First-principles data

formula, space group, theory, remark, calculated electronic band gap [eV], experimental value
In, I41/amd, DFT-r2SCAN, -, 0.00, "In (I4/mmm): band gap 0 eV (a metal, no gap)"
YFeSc2O6, Pna21, r²SCAN+U, -, 3.31, -
BaTe2O7, #63, DD-RSH-CAM with spin-orbit coupling, -, 4.28, -
GdO, P-3m1, DFT-r2SCAN, -, 0.64, -
WMgNa4O6, #15, DFT-HSE06, -, 5.08, -
HfScYSe5, #70, r²SCAN+rVV10, -, 1.12, -
GaCu5O4, #164, DFT-r2SCAN, -, 0.00, -
chromium(II) orthosilicate, #70, r²SCAN+U, -, 2.70, -
CoS2, P63/mmc, DFT-r2SCAN, -, 0.00, "CoS2 (Pa-3): band gap 0 eV (a metal, no gap)"
OsBa2C2, #91, DFT-r2SCAN, -, 0.00, -
ZrSc4O2N4, #12, DFT-r2SCAN, -, 1.67, -
NbCa3O5, #14, DFT-HSE06, -, 2.18, -
CrTmGe, #187, DFT-r2SCAN, 4f levels left out, 0.00, -
ScMn2SrAsO3, #107, DFT-HSE06, -, 3.02, -
Cd3Na2S6, #5, GW (G₀W₀@HSE06), -, 2.41, -
Mn2Co3Ga, Cmmm, DFT-r2SCAN, -, 0.00, -